1. Ti3Ba4O10 in Cmce, under uniaxial strain of -0.75% in the [010] direction: rigid-ion Morse (force field) (remark: doubtful) atomic volume 14 Å3/atom
2. Hg2STe in P3m1: DFT (LDA) atomic volume 29 Å3/atom
3. TiHfSr3O7 in I4mm, -2.4% (001) biaxial strain: DFT-PBEsol atomic volume 13 Å3/atom
4. Ti2ZrPb3O9 in Pmm2: PET-MAD-S 1.6 (machine-learned potential) atomic volume 14 Å3/atom
5. Ni2Sc in Fd-3m: PET-OMat-S (machine-learned potential) atomic volume 14 Å3/atom [experimental value: volume 13.84 Å³/atom (diffraction)]
6. CrTa2C3 in Immm: DFT-PBEsol atomic volume 10 Å3/atom
7. NiCo5 in P2/m: CHGNet 0.3.0 (machine-learned potential) atomic volume 11 Å3/atom
8. Nb2S3Se in P3m1, +2% biaxial strain in the (0001) plane: GFN1-xTB (tight binding) atomic volume 17 Å3/atom
9. In4PAs3 in P-43m, +1.6% uniaxial strain along [111]: GFN1-xTB (tight binding) atomic volume 28 Å3/atom
10. TiSiO4 in P2, under uniaxial strain of +2.25% in the [010] direction: rigid-ion Morse (force field) atomic volume 16 Å3/atom
11. LuAlZrO5 in Amm2, at 6 GPa: PET-OMAD-S+D3(BJ) (machine-learned potential) atomic volume 12 Å3/atom
12. Fe2Si3 in P-4c2, +0.75% uniaxial strain along [100]: DFT-PBEsol atomic volume 12 Å3/atom
13. ZrN in P63/mmc, under uniaxial strain of -1% in the [0001] direction: DFT (r2SCAN) atomic volume 12 Å3/atom [experimental value: unstrained ZrN (Fm-3m): volume 11.99 Å³/atom (diffraction)]
14. Al2Hf5C3 in R-3m: PET-OMAD-S (machine-learned potential) atomic volume 16 Å3/atom
15. TiHfSi in P63/mmc, +2.4% biaxial strain in the (0001) plane: PET-OMAD-S (machine-learned potential) atomic volume 17 Å3/atom
16. AgAu in Pm-3m: EAM (force field) atomic volume 17 Å3/atom